{"formula": "Fe₂Ba₃O₅Te", "sg": "P4/mmm", "xc": "r²SCAN", "calculated density [g/cm³]": 6.17, "ΔE vs. competing phases [meV/atom]": 15, "cohesive energy (E_coh) [eV per atom]": 5.17}
{"formula": "hexagonal Sc3In", "sg": "P63/mmc", "xc": "GGA-PBE", "bulk elastic modulus [GPa]": 63}
{"formula": "Ga₂Co₄WZr", "sg": "P4/mmm", "xc": "r²SCAN", "net magnetization [μB/atom]": 0.50}
{"formula": "TaGaSrBaO₆", "sg": "F4̄3m", "xc": "r²SCAN", "calculated density [g/cm³]": 7.47, "cohesive energy (E_coh) [eV per atom]": 6.19}
{"formula": "Pt₂K₃RbC₄", "sg": "P3m1", "xc": "r2SCAN+rVV10", "E_form [eV per atom]": -0.13}
{"formula": "Au₂CaF₈", "sg": "I4/m", "xc": "r²SCAN", "volume per atom [Å³ per atom]": 15.5}
{"formula": "Cd₂CuO₂Cl₂", "sg": "I4/mmm", "xc": "r2SCAN+rVV10", "volume per atom [Å³ per atom]": 14.9}
{"formula": "LiSrP", "sg": "Pnma", "xc": "GGA-PBE", "E_form [eV per atom]": -1.00}
{"formula": "BiCuBa", "sg": "P6₃/mmc", "measured": "volume 30.43 Å³/atom (diffraction)", "xc": "GGA-PBE", "volume per atom [Å³ per atom]": 31.5}
{"formula": "NiRbCl₃", "sg": "Pm3̄m", "xc": "GGA-PBE", "computed band gap [eV]": 0.76}
{"formula": "Ni₂KP", "sg": "P6₃/mmc", "xc": "r²SCAN", "E_form [eV per atom]": -0.35}
{"formula": "SnCdK₂Te₄", "sg": "I4̄2m", "xc": "HSE06", "computed band gap [eV]": 1.38}
{"formula": "Ga₈CoLu₂", "sg": "P4/mmm", "xc": "r²SCAN", "net magnetization [μB/atom]": 0.00}
{"formula": "BiHf₃N", "sg": "Cmcm", "case": "NM calculation", "xc": "r²SCAN", "E_form [eV per atom]": -0.83}
{"formula": "NiCs₂F₅", "sg": "P4/mmm", "xc": "r2SCAN+U", "net magnetization [μB/atom]": 0.00}
{"formula": "LiAgB2O4", "sg": "I-4", "xc": "r2SCAN+rVV10", "calculated density [g/cm³]": 4.93, "ΔE vs. competing phases [meV/atom]": 152, "cohesive energy (E_coh) [eV per atom]": 5.60}
{"formula": "WCl3", "sg": "P63/mcm", "xc": "r2SCAN+U+rVV10", "maximum altermagnetic splitting ΔE_max [eV]": 0.04, "E(lowest non-altermagnetic order) − E(lowest altermagnetic order) [meV per magnetic atom]": 0.7}
{"formula": "LuSF", "sg": "P6₃mc", "measured": "LuSF (hexagonal β, P63/mmc): density 6.73 g/cm³ (X-ray density)", "xc": "GGA-PBE", "calculated density [g/cm³]": 6.67, "ΔE vs. competing phases [meV/atom]": 29, "cohesive energy (E_coh) [eV per atom]": 5.68}
{"formula": "AuBaSb", "sg": "P6₃/mmc", "xc": "HSE06", "E_form [eV per atom]": -1.04}
{"formula": "Ag₂Sr₂I", "sg": "P6̄m2", "xc": "r²SCAN", "volume per atom [Å³ per atom]": 33.9}
{"formula": "CrNa₄O₂F₃", "sg": "C2/m", "xc": "r2SCAN+rVV10", "computed band gap [eV]": 2.62}
{"formula": "TlLuZr3S8", "sg": "Cm", "xc": "r2SCAN+rVV10", "calculated density [g/cm³]": 4.87, "ΔE vs. competing phases [meV/atom]": 23, "cohesive energy (E_coh) [eV per atom]": 5.55}
{"formula": "SeO₂", "sg": "P2₁/m", "measured": "SeO2 (downeyite, P42/mbc): density 4.161 g/cm³ (X-ray)", "xc": "r2SCAN+rVV10", "calculated density [g/cm³]": 4.07, "cohesive energy (E_coh) [eV per atom]": 3.44, "density of states at the Fermi level [per eV per atom]": 0.087}
{"formula": "BiKF₆", "sg": "R3̄", "xc": "PBE0", "net magnetization [μB/atom]": 0.00}
{"formula": "Sn₄AuCs₅", "sg": "I4̄", "xc": "r²SCAN", "volume per atom [Å³ per atom]": 49.4}
{"formula": "WPbAg₂O₆", "sg": "R3", "xc": "HSE06", "computed band gap [eV]": 1.32}
{"formula": "SnInI₂Cl", "sg": "Cm", "xc": "HSEsol", "net magnetization [μB/atom]": 0.00}
{"formula": "MnNiMgF₆", "sg": "P4₂nm", "xc": "r2SCAN+U", "remark": "the magnetic order is undecided", "site magnetic moment (max.) [μ_B]": 4.25, "μ_0M_s [T]": 0.00, "energy by which FM order is favored over the best competing order [meV per magnetic atom]": -11}
{"formula": "MoLi₂O₃", "sg": "P1̄", "xc": "r2SCAN+U", "net magnetization [μB/atom]": 0.00}
{"formula": "Cd5Au2I10Br2", "sg": "C2", "xc": "GGA-PBE", "volume per atom [Å³ per atom]": 80.8}
{"formula": "PbCs₂BrF₆", "sg": "C2/m", "xc": "r2SCAN+rVV10", "volume per atom [Å³ per atom]": 23.0}
{"formula": "SnNiBa₂O₆", "sg": "Fm3̄m", "xc": "r²SCAN", "net magnetization [μB/atom]": 0.40}